First-principles data

We ran r2SCAN+D3(BJ) on In replacing Sn (In_Sn) (site 1 of 2) in CdO2Sn (P21/m) (1 out of 8) and found that its theoretical largest energy gap near the Fermi level is 0.389 eV and its theoretical HOMO-LUMO energy gap ΔE_HL is 0.389 eV.

In experiments on undoped MgGeO3 (Pbca), the optical gap is 5.68 eV (polycrystal, 295 K, diffuse reflectance). When Au replacing Mg (Au_Mg) in ilmenite-type magnesium metagermanate (1 out of 8) is calculated with DFT-HSE06, the theoretical largest energy gap near the Fermi level is 1.846 eV, the theoretical HOMO-LUMO energy gap ΔE_HL is 1.522 eV, the net spin magnetisation per cell is 1 Bohr magnetons and the largest single-site spin moment (m_max) is 0.596 Bohr magnetons.

Measurements on undoped InGaZnO4 (R-3m) find a band gap of 3.27 eV (powder, optical gap). When Sc replacing Zn (Sc_Zn) in IGZO (R3m) (1 out of 4) is calculated with DFT-HSE06, the theoretical largest energy gap near the Fermi level is 2.881 eV and the theoretical HOMO-LUMO energy gap ΔE_HL is 0.000 eV.

We ran B3PW91 on C replacing N (C_N) (next to 2 Ge) in GeN4Y2Zn (Pm) (1 out of 16) and found that its theoretical largest energy gap near the Fermi level is 2.206 eV, its theoretical HOMO-LUMO energy gap ΔE_HL is 2.206 eV, its net spin magnetisation per cell is 1 Bohr magnetons and its largest single-site spin moment (m_max) is 0.375 Bohr magnetons.

When Sb replacing Sn (Sb_Sn) in HfK2Se4Sn (P2/m) (1 out of 4) is calculated with WC, the theoretical largest energy gap near the Fermi level is 0.425 eV and the theoretical HOMO-LUMO energy gap ΔE_HL is 0.000 eV.

As measured, TeO3 (R-3c) has a band gap of 3.25 eV (VF3-type rhombohedral (phase I, beta-TeO3), powder). When beta-tellurium trioxide is calculated with DFT-HSE06, the theoretical largest energy gap near the Fermi level is 3.012 eV and the theoretical HOMO-LUMO energy gap ΔE_HL is 3.012 eV.

We ran DFT-r2SCAN on K substituting for Rb in RbHS (R3m) (1 in 12) and found that its theoretical largest energy gap near the Fermi level is 3.664 eV and its theoretical HOMO-LUMO energy gap ΔE_HL is 3.664 eV.

When the neutral O vacancy (V_O) (site 2 of 3) in Hf3O8Sn (C2/m) (supercell size: 36 atoms) is calculated with HSE12, the theoretical largest energy gap near the Fermi level is 3.576 eV and the theoretical HOMO-LUMO energy gap ΔE_HL is 3.576 eV.

We ran r2SCAN+rVV10 on melilite-type CoK2O7V2 and found that its theoretical largest energy gap near the Fermi level is 1.584 eV and its theoretical HOMO-LUMO energy gap ΔE_HL is 1.584 eV.

We ran r2SCAN+D3(BJ) on the neutral Te vacancy (V_Te) in MoS3TeW (R3m) (supercell size: 54 atoms) and found that its theoretical largest energy gap near the Fermi level is 0.498 eV and its theoretical HOMO-LUMO energy gap ΔE_HL is 0.498 eV.

When Hf replacing Po (Hf_Po) in Cs2I6Po (Fm-3m) (1 out of 4) is calculated with DD-r2SCANH, the theoretical largest energy gap near the Fermi level is 2.912 eV and the theoretical HOMO-LUMO energy gap ΔE_HL is 2.912 eV.

Experimentally, undoped ZrSiO4 (body-centred tetragonal, I41/amd) has a band gap of 6.5 eV (approximate). We ran GW (G0W0@r2SCAN) on Sn substituting for Si in reidite (ZrSiO4) (I41/a) (1 in 4) and found that its theoretical largest energy gap near the Fermi level is 6.021 eV and its theoretical HOMO-LUMO energy gap ΔE_HL is 6.021 eV.

When the neutral Rb vacancy (V_Rb) (7-fold site) in P2Rb2Se6Zn (P-1) (supercell size: 44 atoms) is calculated with DFT-HSE06, the theoretical largest energy gap near the Fermi level is 2.626 eV and the theoretical HOMO-LUMO energy gap ΔE_HL is 0.000 eV.

We ran DFT-r2SCAN on a neutral Na vacancy (site 3 of 3) in Na3MoO3F3 (R3) (30-atom cell) and found that its theoretical largest energy gap near the Fermi level is 3.830 eV and its theoretical HOMO-LUMO energy gap ΔE_HL is 0.000 eV.

When Ga7InSb8 (Fmm2) is calculated with DFT-r2SCAN, the theoretical largest energy gap near the Fermi level is 0.310 eV and the theoretical HOMO-LUMO energy gap ΔE_HL is 0.310 eV.

We ran GW (G0W0@r2SCAN) on a neutral Kr interstitial (Kr_i) in Cl6KNiRh (P312) (supercell size: 27 atoms) (remark: doubtful) and found that its theoretical largest energy gap near the Fermi level is 3.946 eV and its theoretical HOMO-LUMO energy gap ΔE_HL is 3.946 eV.

We ran DFT-HSE06 on the neutral Cl vacancy (V_Cl) in Cl2H3Rb5 (C2/m) (supercell size: 30 atoms) and found that its theoretical largest energy gap near the Fermi level is 2.358 eV, its theoretical HOMO-LUMO energy gap ΔE_HL is 0.692 eV, its net spin magnetisation per cell is 1 Bohr magnetons and its largest single-site spin moment (m_max) is 0.014 Bohr magnetons.

As measured, PbTe (Fm-3m) has a band gap of 0.31 eV (rock salt, 300 K). We ran TASK on rock-salt PbTe (Fm-3m) and found that its theoretical largest energy gap near the Fermi level is 1.751 eV and its theoretical HOMO-LUMO energy gap ΔE_HL is 1.751 eV.

Experimentally, KNb3O8 (Cmcm) has an optical gap of 3.7 eV (at an unstated temperature, on a powder). When potassium triniobate (Cmcm) is calculated with r2SCAN+D3(BJ)-ATM, the theoretical largest energy gap near the Fermi level is 3.118 eV and the theoretical HOMO-LUMO energy gap ΔE_HL is 3.118 eV.

As measured, TiO2 (Pbcn) has a band gap of 3.18 eV (powder, nanostructure, valence-loss EELS and UV-VIS diffuse reflectance). We ran SCAN0 on columbite titanium dioxide and found that its theoretical largest energy gap near the Fermi level is 5.265 eV and its theoretical HOMO-LUMO energy gap ΔE_HL is 5.265 eV.

We ran r2SCAN+rVV10 on S replacing P (S_P) (site 2 of 5) in AsB6P5 (Cm) (1 out of 10) and found that its theoretical largest energy gap near the Fermi level is 1.165 eV and its theoretical HOMO-LUMO energy gap ΔE_HL is 0.000 eV.

We ran DFT (LDA) on Bi replacing Zr (Bi_Zr) (site 1 of 2) in O8SiTiZr2 (Cmm2) (1 out of 8) and found that its theoretical largest energy gap near the Fermi level is 1.260 eV and its theoretical HOMO-LUMO energy gap ΔE_HL is 0.000 eV.

When Bi replacing Ge (Bi_Ge) in double perovskite GeLa2MgO6 (1 out of 7) is calculated with DFT-r2SCAN, the theoretical largest energy gap near the Fermi level is 2.268 eV and the theoretical HOMO-LUMO energy gap ΔE_HL is 0.596 eV.

When CdZn3STe3 (Pmm2) is calculated with r2SCAN+D3(BJ)-ATM, the theoretical largest energy gap near the Fermi level is 1.041 eV and the theoretical HOMO-LUMO energy gap ΔE_HL is 1.041 eV.

We ran DFT-HSE06 on Sn3GeSi6 (R3m) and found that its theoretical largest energy gap near the Fermi level is 0.429 eV and its theoretical HOMO-LUMO energy gap ΔE_HL is 0.429 eV.

When the neutral O vacancy (V_O) (next to 2 Ta) in lead iron tantalate (Amm2) (supercell size: 30 atoms) is calculated with HISS (remark: not the ground state), the theoretical largest energy gap near the Fermi level is 1.781 eV, the theoretical HOMO-LUMO energy gap ΔE_HL is 1.781 eV, the net spin magnetisation per cell is 13 Bohr magnetons and the largest single-site spin moment (m_max) is 4.179 Bohr magnetons.

Experiment gives undoped BaZrO3 (perovskite, Pm-3m) a band gap of 5.0 eV (powder, optical spectroscopy). When Ta replacing Zr (Ta_Zr) in barium zirconate (Imma) (1 out of 8) is calculated with DFT-r2SCAN, the theoretical largest energy gap near the Fermi level is 3.545 eV and the theoretical HOMO-LUMO energy gap ΔE_HL is 0.000 eV.

We ran HISS on Mg2YBiO6 (R3) (remark: doubtful) and found that its theoretical largest energy gap near the Fermi level is 4.155 eV.

We ran DFT-r2SCAN on a neutral O interstitial in RbLiSiF6 (P312) (27-atom cell) and found that its theoretical largest energy gap near the Fermi level is 4.324 eV and its theoretical HOMO-LUMO energy gap ΔE_HL is 4.324 eV.

In experiments on undoped MgSe (zincblende, F-43m), the band gap is 4.0 eV. We ran DFT (LDA) on Si substituting for Mg in rock-salt MgSe (Fm-3m) (1 in 27) and found that its theoretical largest energy gap near the Fermi level is 1.585 eV and its theoretical HOMO-LUMO energy gap ΔE_HL is 1.585 eV.

We ran r2SCAN+D3(BJ)-ATM on the neutral As vacancy (V_As) (4-fold site) in As3CsMg2Zn2 (P-4m2) (supercell size: 32 atoms) and found that its theoretical largest energy gap near the Fermi level is 0.296 eV and its theoretical HOMO-LUMO energy gap ΔE_HL is 0.000 eV.

Measurements on MgMoO4 (C2/m) find an optical gap of 4.97 eV (the energy at which the edge's Urbach tails converge, from 100 to 500 K, by optical absorption, on a single crystal). We ran DFT-r2SCAN on β-magnesium molybdate (C2/m) and found that its theoretical largest energy gap near the Fermi level is 4.111 eV and its theoretical HOMO-LUMO energy gap ΔE_HL is 4.111 eV.